| compound | symmetry | case | functional | remark | result | measured |
|---|---|---|---|---|---|---|
| monoclinic HfGe4SiN8 | C2/m, No. 12 | -2.25% [001] uniaxial strain | GGA-PBE | - | m_h* (harmonic average over directions) 0.489 mₑ | - |
| Pb2SO5 | C2/m | - | r²SCAN | - | unit-cell parameter a 13.78 angstrom; cell parameter along the b axis 5.700 angstrom; c-axis length 7.071 angstrom; ρ 6.973 g/cm3; mean nearest-neighbour distance 1.789 angstrom; angle β between the conventional lattice vectors a and c 115.4 degrees | a = 13.769, b = 5.698, c = 7.079 Å (X-ray diffraction, on the paper's own axes), density 6.9 g/cm³ (lanarkite) |
| rhombohedral AlB3N4 | R3m, No. 160 | pressure: 3 GPa | GFN1-xTB (tight binding) | doubtful | m_h* (harmonic average over directions) 2.256 mₑ | - |
| monoclinic ordered In0.25Ga0.5Al0.25Sb | Cm, No. 8 | - | SevenNet-0 (machine-learned potential) | - | formation energy from the elements -0.14 eV atom⁻¹ | - |
| hexagonal WSeTe | P-6m2, No. 187 | - | PET-OMat-S+D3(BJ) (machine-learned potential) | - | cell volume per atom 22.1 Å^3/atom | - |
| orthorhombic Ba2FeNbO6 | Amm2, No. 38 | AFM, alternating (100) planes | GGA-PBEsol | - | total magnetic moment per atom 0.00 Bohr magnetons per atom | - |
| rock-salt CrN | Fm-3m, No. 225 | - | r²SCAN | not the ground state | density of states N(E) averaged over approximately E_F ± 0.2 eV 0.306 states/eV per atom; average Fermi velocity 2.695 10⁵ m/s; degree of spin polarisation around E_F 73.43 %; largest on-site spin moment 2.892 Bohr magnetons | ordered moment 2.4 μB (for Cr, in the orthorhombic phase below the Néel point, by neutron diffraction) |
| Y8NiIn3 | P63mc | - | GGA-PBE | - | total magnetic moment per atom 0.00 Bohr magnetons per atom | - |
| trigonal CO2 | P3_121, No. 152 | - | GW (G₀W₀@PBE) | - | calculated band gap 9.09 eV | - |
| MgScAlO4 | R3m | at 4 GPa | GGA-PBEsol | - | unit-cell parameter a 3.219 angstrom; c-axis length 24.64 angstrom; ρ 3.610 g/cm3; mean nearest-neighbour distance 1.915 angstrom | - |
| orthorhombic Zr2HfN3 | Immm, No. 71 | - | optB88-vdW | doubtful: it includes the strain energy of another functional's geometry | formation energy from the elements -1.97 eV atom⁻¹ | - |
| Al4P3As | Amm2 | - | LDA | doubtful | ε_s 10.7 | - |